Calculated properties

formula, space group, system, theory, result, experiment
Zn2SiS2, No. 44, -, G0W0 with spin-orbit coupling, calculated bandgap 2.6 eV, -
Pt2Al(100) slab, No. 225, -, r²SCAN, surface energy γ 2.0 J m-2, -
RbCuHfTe3, No. 63, -, r²SCAN+rVV10, density 6.57 g/cm^3; ΔE vs. competing phases -14 meV/atom; cohesive energy (E_coh) 4.10 eV/atom, -
ZnGaGeN3, No. 3, no spin, HSE, calculated bandgap 2.1 eV, "ZnGaGeN3 (alloy, P63mc): band gap = 3.03 eV (diffuse reflectance)"
Be2Ga4Sn2SiO14, No. 4, -, HSE, calculated direct band gap 4.67 eV; density 5.53 g/cm^3; ΔE vs. competing phases 83 meV/atom, -
Ta2OsIrSnSb, No. 160, -, r²SCAN+rVV10, incompressibility 206 GPa, -
MnTiSiO5, No. 2, -, "r²SCAN+U, with HSE06's ε∞", highest zone-centre vibrational frequency including the LO shift 1049 cm-1; static birefringence 6.86, -
titanium(III) oxyfluoride, No. 14, -, r²SCAN+rVV10, average volume per atom 11 Å3/atom, -
CuBSe2, No. 122, temperature: 300, "Boltzmann equation in PET-MAD, on a structure that the potential relaxed and DFT didn't", "average phonon thermal conductivity at 300 K from Boltzmann transport with an ML potential 6.48 W/mK; lattice thermal conductivity (LTC) along the highest-LTC direction, MLFF-based BTE, 300 K 6.93 W/mK; phonon thermal conductivity κph in the direction where it is lowest, from the Boltzmann equation with an ML potential at 300 K 6.25 W/mK; MLIP-based Boltzmann-transport lattice thermal conductivity anisotropy (highest/lowest direction) at 300 K 1.11; directionally averaged lattice thermal conductivity κL of the isotopically pure crystal at 300 K from the phonon BTE with an ML potential 6.68 W/mK; mean relative phonon linewidth at 300 K (BTE, machine-learning potential) 1.44 %", -
Os3H, No. 167, -, "Meep, on r²SCAN", wire-grid polarizer extinction ratio at 365 nm 42.9 dB; WGP transmission T (λ = 365 nm) 65 %, -
Cs2KNi3O6, No. 191, -, r²SCAN+U, average volume per atom 18 Å3/atom, -
Sc2BO, No. 63, -, r²SCAN, average volume per atom 12 Å3/atom, -